Simulation summary

Task: estimate the DFT-LDA result for InHBrI (R3m).
Answer: mean density of states in a window of roughly ±0.2 eV centred on EF 0.616 states/eV per atom, average electron speed at the Fermi level 3.741 10⁵ m/s, stiffness matrix element C11 15.55 GPa, stiffness matrix element C12 96.61 GPa, stiffness matrix element C13 19.30 GPa and stiffness matrix element C33 36.75 GPa

Task: estimate the DFT-LDA result for ZnSnAs2 (R3m).
Answer: calculated energy gap 0.00 eV
In experiments on ZnSnAs2 (I-42d), the band gap is 0.7 eV.

Task: estimate the PET-MAD-S 1.6 (machine-learned potential) result for Sr2ScLaIr (P4/mmm) (remark: without LO-TO splitting).
Answer: top zone-centre optical mode 173 cm-1

Task: estimate the MACE-MPA-0 (machine-learned potential) result for Cd3SnSe4 (I-42m) (-1% uniaxial strain along [100]).
Answer: strain energy 0.126 meV/atom and uniaxial stress (tension positive) -0.121 GPa

Q: What does MACE-MPA-0 (machine-learned potential) give for LiIBr2 (P63/mmc)?
A: The Voigt–Reuss–Hill shear modulus is 7.54 GPa, the Young's modulus (Voigt–Reuss–Hill average) is 20.36 GPa, the stiffness matrix element C11 is 26.08 GPa, the stiffness matrix element C12 is 14.01 GPa, the stiffness matrix element C13 is 14.83 GPa and the stiffness matrix element C33 is 93.15 GPa.

Q: What does EAM (force field) give for Ni5Pd (R32)?
A: The Voigt–Reuss–Hill shear modulus is 62.04 GPa, the Young's modulus (Voigt–Reuss–Hill average) is 164.4 GPa, the stiffness matrix element C11 is 267.1 GPa, the stiffness matrix element C12 is 137.6 GPa, the stiffness matrix element C13 is 85.82 GPa and the stiffness matrix element C33 is 260.5 GPa.

Task: estimate the DFT (PBEsol) result for AgTeO (P1) (remark: doubtful).
Answer: mean high-frequency relative permittivity 11.28 and orientationally averaged refractive index in the long-wavelength limit 3.359

Task: estimate the r2SCAN+SOC result for Hf3VN4 (P-6m2) (cell parameters taken from Hf3NbN4).
Answer: mean density of states in a window of roughly ±0.2 eV centred on EF 0.503 states/eV per atom

Q: What does DFT (PBEsol) give for Na2ScInBr6 (R3)?
A: The harmonic average of the effective mass of holes over crystal directions is 1.980 mₑ, the Voigt–Reuss–Hill shear modulus is 5.97 GPa, the Young's modulus (Voigt–Reuss–Hill average) is 16.11 GPa, the stiffness matrix element C11 is 25.10 GPa and the stiffness matrix element C12 is 14.43 GPa.

Q: What does HSE06 hybrid DFT give for K2HgSnSe4 (I-42m) (+3% biaxial strain in the (001) plane)?
A: The calculated minimum direct energy gap is 2.467 eV, the strain energy is 6.686 meV/atom and the avg. in-plane stress (+ = tension) is 1.126 GPa.

Q: What does BLYP give for Hf2CrAuC (P4/mmm) (pressure: 4 GPa)?
A: The mean density of states in a window of roughly ±0.2 eV centred on EF is 0.680 states/eV per atom.

Q: What does HSE06 hybrid DFT give for Ti3Mo2Zn (P4/mmm)?
A: The cell volume per atom is 15.8 Å³ per atom.

Q: What does GFN1-xTB (tight binding) give for ordered Sn0.125Si0.875 (Cm) (remark: without LO-TO splitting)?
A: The top zone-centre optical mode is 470 cm-1.

Task: estimate the HSE06+D3(BJ) result for TiSe3 (P21/m) (applied [010]–[100] shear of +2.4%).
Answer: calculated minimum direct energy gap 0.671 eV

Task: estimate the DFT (PBEsol) result for β-Y2Si2O7 (C2/m).
Answer: minimum optical phonon frequency ω_min at the Γ point (imaginary modes negative) 110.3 cm-1, mean high-frequency relative permittivity 3.284 and orientationally averaged refractive index in the long-wavelength limit 1.812
In experiments on Y2Si2O7 (phase not stated), the refractive index is 1.731 (at 589 nm, least principal value).

Task: estimate the DFT-LDA result for Hg3SSe2 (P3m1) (under uniaxial strain of -0.8% in the [11-20] direction).
Answer: calculated energy gap 0.00 eV

Task: estimate the DFT (PBEsol) result for Zr4PdAu (P4/mmm).
Answer: mean density of states in a window of roughly ±0.2 eV centred on EF 0.551 states/eV per atom, Voigt–Reuss–Hill shear modulus 49.75 GPa, Young's modulus (Voigt–Reuss–Hill average) 132.8 GPa, stiffness matrix element C11 205.9 GPa, stiffness matrix element C12 86.53 GPa and stiffness matrix element C13 116.6 GPa

Task: estimate the DFT (PBEsol) result for ScVO4 (P2/c) (pressure: 12 GPa) (remark: doubtful: two programs disagree under PBEsol).
Answer: low-frequency dielectric constant 22.0

Q: What does r2SCAN meta-GGA give for TiGeN2O (Cc) (remark: without LO-TO splitting)?
A: The top zone-centre optical mode is 894 cm-1.

Q: What does r2SCAN meta-GGA give for Ge5C (P-3m1)?
A: The calculated energy gap is 0.00 eV.

Q: What does r2SCAN+D4 give for ordered BeCd0.5Zn1.5Te3 (P3m1)?
A: The mean high-frequency relative permittivity is 7.476 and the orientationally averaged refractive index in the long-wavelength limit is 2.734.

Task: estimate the HSE06 hybrid DFT result for Co2AgSi2 (P4/mbm) (remark: doubtful: it includes the strain energy of another functional's geometry).
Answer: formation energy -0.08 eV/atom

Q: What does DFT-LDA give for Lu2PtPd (Fm-3m) (remark: doubtful)?
A: The average electron speed at the Fermi level is 7.327 10⁵ m/s.

Task: estimate the DFT (PBEsol) result for WTi5C3N3 (P4mm).
Answer: formation energy -1.25 eV/atom

Task: estimate the DFT (PBEsol) result for Al2B3N5 (I-4m2) ((100)-plane biaxial strain: -2%).
Answer: cell volume per atom 7.3 Å³ per atom

Q: What does DFT-LDA give for VRu2Si (P4/mmm)?
A: The formation energy is -0.53 eV/atom.

Task: estimate the DFT-LDA result for K (Im-3m).
Answer: cell volume per atom 58.4 Å³ per atom
In experiments on K (Im-3m), the volume is 75.62 Å³/atom (diffraction).

Q: What does vdW-DF-C09 give for GaSb (R-3m)?
A: The formation energy is -0.04 eV/atom.
In experiments on GaSb (F-43m), the formation enthalpy is -41.9 kJ/mol.

Task: estimate the r2SCAN+D3(BJ) result for Zn3CuO4 (Pm-3m).
Answer: formation energy -1.31 eV/atom

Q: What does r2SCAN meta-GGA give for CuIn3P2S2 (P-4m2) (remark: doubtful)?
A: The minimum optical phonon frequency ω_min at the Γ point (imaginary modes negative) is 55.06 cm-1.

Task: estimate the DFT (PBEsol) result for Sr2Ni2InSn5 (Amm2) (remark: doubtful).
Answer: mixing energy relative to SrNiSn3 and SrNiIn3 in the I4mm structure -12.49 meV/atom

Q: What does r2SCAN meta-GGA give for Cs3Ag2Cl2Br3 (I4/mmm) (+1% uniaxial strain along [110]) (remark: without LO-TO splitting)?
A: The top zone-centre optical mode is 194 cm-1.